formula  symmetry  case  measured  method  remark  result
Pb₂HfRuO₆  Fm3̄m, #225  uniaxial [110] strain of +2.25%, laterally clamped  -  DFT-PBEsol  -  density of states within about 0.2 eV of the Fermi level 0.301 states/eV per atom; spin polarisation near the Fermi level -81.82 %; largest spin moment on one atom 1.362 μB; energy relative to the unstrained cell 5.184 meV/atom; uniaxial stress, positive in tension 5.861 GPa
EuSe  Fm-3m  on the lattice of EuS  -  DFT (LDA)  doubtful  density of states within about 0.2 eV of the Fermi level 0.787 states/eV per atom; spin polarisation near the Fermi level 79.21 %
W<sub>4</sub>MoN<sub>5</sub>  P-6m2, no. 187  ε_[0001] = -1%, uniaxial  -  DFT (r2SCAN)  -  density of states within about 0.2 eV of the Fermi level 0.527 states/eV per atom; energy relative to the unstrained cell 1.916 meV/atom; uniaxial stress, positive in tension -5.585 GPa
TiMoCu6  Pmm2  -  -  AM05  -  density of states within about 0.2 eV of the Fermi level 0.378 states/eV per atom
MnFe<sub>3</sub>  Pmm2, no. 25  +0.8% equibiaxial strain in (010)  -  PW91  -  density of states within about 0.2 eV of the Fermi level 1.117 states/eV per atom; mean Fermi velocity 3.040 10⁵ m/s; energy relative to the unstrained cell 2.077 meV/atom; mean in-plane stress, positive in tension 4.171 GPa
Sn<sub>2</sub>CSi  P3m1, no. 156  -  -  DFT (LDA)  -  density of states within about 0.2 eV of the Fermi level 0.350 states/eV per atom
RuCuAl<sub>2</sub>  Cmme, no. 67  +2.4% axial strain along [100] at fixed cross-section  -  vdW-DF-C09  -  density of states within about 0.2 eV of the Fermi level 0.518 states/eV per atom; energy relative to the unstrained cell 8.233 meV/atom; uniaxial stress, positive in tension 7.565 GPa
HfTa<sub>2</sub>Nb<sub>2</sub>N<sub>5</sub>  I4mm, no. 107  -0.75% equibiaxial strain in (001)  -  DFT-PBEsol  doubtful  density of states within about 0.2 eV of the Fermi level 0.341 states/eV per atom; energy relative to the unstrained cell 3.251 meV/atom
Ni (nickel)  I4/mmm, no. 139  -  Ni (Fm-3m): ordered moment 0.62 μB (for Ni, neutron scattering)  WC  -  density of states within about 0.2 eV of the Fermi level 1.327 states/eV per atom; mean Fermi velocity 3.373 10⁵ m/s; spin polarisation near the Fermi level -61.31 %; largest spin moment on one atom 0.607 μB
WMo  R-3m  -  -  WC  -  density of states within about 0.2 eV of the Fermi level 0.779 states/eV per atom
Ru<sub>7</sub>Co  Pmmm, no. 47  -  -  vdW-DF-C09  -  density of states within about 0.2 eV of the Fermi level 1.219 states/eV per atom; spin polarisation near the Fermi level -2.68 %; largest spin moment on one atom 0.684 μB
Hf2TiNbN4  Pmmm  +1% biaxial strain in the (100) plane  -  DFT-PBEsol  -  density of states within about 0.2 eV of the Fermi level 0.391 states/eV per atom; energy relative to the unstrained cell 3.502 meV/atom; mean in-plane stress, positive in tension 5.448 GPa
ZrTiSiGe  Pm, no. 6  -  -  r2SCAN+rVV10  -  density of states within about 0.2 eV of the Fermi level 0.245 states/eV per atom
MgIn<sub>2</sub>SnO<sub>6</sub>  P-6m2, no. 187  -  -  DFT-PBEsol  doubtful  density of states within about 0.2 eV of the Fermi level 0.033 states/eV per atom
La<sub>2</sub>TiScO<sub>6</sub>  P4/mmm, no. 123  -  -  DFT (r2SCAN)  -  density of states within about 0.2 eV of the Fermi level 0.408 states/eV per atom
Hf<sub>4</sub>ZrC<sub>2</sub>N<sub>3</sub>  Imm2, no. 44  -1% equibiaxial strain in (001)  -  vdW-DF-cx  -  density of states within about 0.2 eV of the Fermi level 0.268 states/eV per atom
Co<sub>2</sub>GeSi<sub>2</sub>  I4/mmm, no. 139  -  -  DFT-PBE  -  density of states within about 0.2 eV of the Fermi level 0.705 states/eV per atom
Ta<sub>4</sub>Nb<sub>2</sub>N<sub>3</sub>  Cm, no. 8  (001) in-plane biaxial strain of +2%, no out-of-plane cell relaxation  -  DFT (r2SCAN)  -  density of states within about 0.2 eV of the Fermi level 0.359 states/eV per atom; energy relative to the unstrained cell 20.23 meV/atom; mean in-plane stress, positive in tension 11.92 GPa
NbMoS4  P2/m  -  -  r2SCAN+rVV10  -  density of states within about 0.2 eV of the Fermi level 0.499 states/eV per atom
TiNb<sub>2</sub>N<sub>3</sub>  P-3m1, no. 164  -  -  DFT (r2SCAN)  doubtful: the k-mesh, or the interpolation on it, may be too coarse  density of states within about 0.2 eV of the Fermi level 0.451 states/eV per atom
Ti2HfMoC4  C2/m  +2.4% uniaxial strain along [010], other dimensions held  -  DFT (r2SCAN)  -  density of states within about 0.2 eV of the Fermi level 0.318 states/eV per atom; energy relative to the unstrained cell 9.840 meV/atom; uniaxial stress, positive in tension 12.19 GPa
Ni<sub>2</sub>AgCu<sub>3</sub>  Pm, no. 6  (001) in-plane biaxial strain of +2.4%, no out-of-plane cell relaxation  -  DFT-PBEsol  -  density of states within about 0.2 eV of the Fermi level 0.665 states/eV per atom; energy relative to the unstrained cell 15.44 meV/atom; mean in-plane stress, positive in tension 8.447 GPa
TiAgAl2  Fm-3m  -  -  LDA (VWN)  -  density of states within about 0.2 eV of the Fermi level 0.904 states/eV per atom; mean Fermi velocity 2.777 10⁵ m/s; largest spin moment on one atom 0.000 μB
PtPd2NiSi4  Pm  +1% biaxial strain in the (010) plane  -  BLYP  -  density of states within about 0.2 eV of the Fermi level 0.275 states/eV per atom
Ru<sub>3</sub>Co<sub>2</sub>Ni  P4/mmm, no. 123  fixed Fe<sub>3</sub>Co<sub>2</sub>Ni cell  -  DFT-PBE  -  density of states within about 0.2 eV of the Fermi level 1.458 states/eV per atom; spin polarisation near the Fermi level -44.51 %; largest spin moment on one atom 1.336 μB
Ni3AuIn2  P-3m1  -  -  revPBE  -  density of states within about 0.2 eV of the Fermi level 0.562 states/eV per atom
NbP (niobium monophosphide)  P-6m2, no. 187  -  -  DFT-PBEsol  -  density of states within about 0.2 eV of the Fermi level 0.248 states/eV per atom; mean Fermi velocity 3.235 10⁵ m/s
Pb<sub>3</sub>GeSn<sub>2</sub>  Imm2, no. 44  -  -  revTPSS  -  density of states within about 0.2 eV of the Fermi level 0.248 states/eV per atom
CrB-type CaSi  Cmcm  at 2 GPa  -  DFT (r2SCAN)  -  density of states within about 0.2 eV of the Fermi level 0.378 states/eV per atom
Tb<sub>2</sub>BiO<sub>2</sub>  I4/mmm, no. 139  -  -  DFT (r2SCAN)  -  density of states within about 0.2 eV of the Fermi level 0.545 states/eV per atom; spin polarisation near the Fermi level -77.83 %; largest spin moment on one atom 5.798 μB
Pt<sub>3</sub>SSe<sub>5</sub>  P3m1, no. 156  +1% equibiaxial strain in (0001)  -  DFT (LDA)  -  density of states within about 0.2 eV of the Fermi level 0.233 states/eV per atom; energy relative to the unstrained cell 1.938 meV/atom; mean in-plane stress, positive in tension 1.684 GPa
W2Al2BC  Amm2  -  -  DFT-PBE  -  density of states within about 0.2 eV of the Fermi level 0.335 states/eV per atom